Crystal	Space group	System	Method	Calculated bandgap [eV]	measured
CaYGaO4	I4mm	-	GGA-PBE	3.8	-
CoNiSi4	#166	+3% isotropic strain within the (0001) plane	GGA-PBEsol	0.0	-
ordered W0.5Mo0.5S2	#187	-	GW (G0W0 from PBE)	1.4	W0.5Mo0.5S2 (alloy, P63/mmc): band gap 1.4 eV (photoluminescence at ambient conditions)
Ag2MnNi	#123	keeping the MnNiZn2 lattice	GGA-PBEsol	0.0	-